Computed values

orthorhombic RaSrPbF6 (radium strontium lead fluoride) (Imm2, no. 44); HSE06 hybrid DFT; V/N 18.5 Å3/atom
CuAt (F-43m); r2SCAN+rVV10; magnetic moment 0.00 μB per atom
hexagonal RbSe (rubidium selenide) (P-62m, no. 189); r2SCAN+rVV10; min. optical phonon freq. 40 cm-1; max. Gamma-point phonon frequency (incl. LO/TO splitting) 268 cm-1; total hyperbolic bandwidth 48 cm-1
orthorhombic Hf3SiN (Cmcm, no. 63); r2SCAN meta-GGA; theoretical density 12.13 g/cm3; energy relative to the most stable decomposition products -6 meV/atom; cohesive energy (E_coh) 6.96 eV per atom; DOS at EF 0.40 per eV per atom
orthorhombic BrF3 (P2_12_12_1, no. 19); r2SCAN+rVV10; theoretical density 3.72 g/cm3; energy relative to the most stable decomposition products -31 meV/atom; cohesive energy (E_coh) 2.00 eV per atom
tetragonal NaGaTe2 (sodium gallium telluride) (I4/mcm, no. 140); r2SCAN+rVV10; static dielectric constant ε0 16.2
rhombohedral CsSnCl3 (cesium tin chloride) (R3c, no. 161); HSE06 hybrid DFT; computed direct band gap 3.46 eV [observed: CsSnCl3 (cubic perovskite, Pm-3m): band gap 2.83 eV (powder, 300 K, UV-visible diffuse reflectance)]
orthorhombic SbO2 (Pnna, no. 52); r2SCAN+rVV10; theoretical density 6.54 g/cm3; energy relative to the most stable decomposition products 10 meV/atom; cohesive energy (E_coh) 4.39 eV per atom [observed: SbO2 (cervantite, Pna21): density 6.5 g/cm³ (typical value for natural mineral); SbO2 (phase not stated): cohesive energy 4.1853 eV per atom (0 K)]